Crystal & Symmetry & lab value & Method & Cell volume per atom [Å3/atom] \\
\hline
SrCu9Ga4 & I4/mcm & - & r2SCAN meta-GGA & 14.4 \\
trigonal TiMo3Ga2C2 & P3m1, trigonal & - & r2SCAN meta-GGA & 13.2 \\
CaPdCuZn & R3m & - & r2SCAN meta-GGA & 19.5 \\
cubic Ti3NiGa2C & Fd-3m, cubic & - & r2SCAN meta-GGA & 13.1 \\
Hf3Ti4Bi2 & C2/m & - & r2SCAN meta-GGA & 20.6 \\
Ag2ClF2 & Fddd & - & r2SCAN meta-GGA & 16.9 \\
orthorhombic HoNiAl4 & Cmcm, orthorhombic & - & r2SCAN meta-GGA & 16.9 \\
MgPd2ZnAl2 & P-3m1 & - & r2SCAN meta-GGA & 14.9 \\
C7H9AuN4S2 & P-1 & volume = 12.39 Å³/atom (100 K, diffraction) & r2SCAN+rVV10 & 11.8 \\
tetragonal Sr5Au2Sn & I4/mcm, tetragonal & - & r2SCAN meta-GGA & 34.7 \\
cubic MoSCl & F-43m, cubic & - & r2SCAN meta-GGA & 19.4 \\
tetragonal Ca3LaZn4 & P4/mmm, tetragonal & - & r2SCAN meta-GGA & 25.0 \\
monoclinic Na2MgPuCl8 & P2/m, monoclinic & - & r2SCAN+rVV10 & 25.4 \\
triclinic C24H24FeN6O2S2 & P-1, triclinic & - & r2SCAN+rVV10 & 9.7 \\
orthorhombic Na2PtBr5 & Cmcm, orthorhombic & - & r2SCAN+rVV10 & 29.1 \\
orthorhombic Rb2SnBi & Pbcm, orthorhombic & - & r2SCAN+rVV10 & 39.8 \\
rhombohedral Y4MgAl2 & R-3m, rhombohedral & - & r2SCAN meta-GGA & 27.0 \\
La3Pd3Al8 & C2/m & - & r2SCAN meta-GGA & 20.0 \\
orthorhombic Ti2VGe6 & C222, orthorhombic & - & r2SCAN meta-GGA & 15.3 \\
tetragonal Sr2PdCu4Ge3 & P-4m2, tetragonal & - & r2SCAN meta-GGA & 18.3 \\
orthorhombic Ba2Pt3Si5 & Ibam, orthorhombic & - & r2SCAN meta-GGA & 19.6 \\
hexagonal GdHICl & P6_3mc, hexagonal & - & r2SCAN+rVV10 & 23.5 \\
orthorhombic CaFeAl4 & Pmma, orthorhombic & - & r2SCAN meta-GGA & 17.8 \\
La3CTe & P21/m & - & r2SCAN+rVV10 & 29.9 \\
rhombohedral LaMg8Sb6 & R-3, rhombohedral & - & r2SCAN+rVV10 & 27.3 \\
monoclinic TaVSe3 & C2/m, monoclinic & - & r2SCAN+rVV10 & 21.6 \\
monoclinic Tl3AcSb2Te6 & C2/m, monoclinic & - & r2SCAN+rVV10 & 35.5 \\
cubic Cs2YbCuCl6 & Fm-3m, cubic & - & r2SCAN+rVV10 & 27.0 \\
monoclinic ordered ZnSnSb0.5As1.5 & C2, monoclinic & - & r2SCAN+rVV10 & 26.4 \\
hexagonal LaPdCd & P-62m, hexagonal & - & r2SCAN meta-GGA & 23.9 \\
monoclinic Na3Tl2RuO6 & C2/m, monoclinic & - & r2SCAN meta-GGA & 13.0 \\
monoclinic ICl & P2_1/c, monoclinic & volume = 35.72 Å³/atom (diffraction) & r2SCAN+rVV10 & 33.2 \\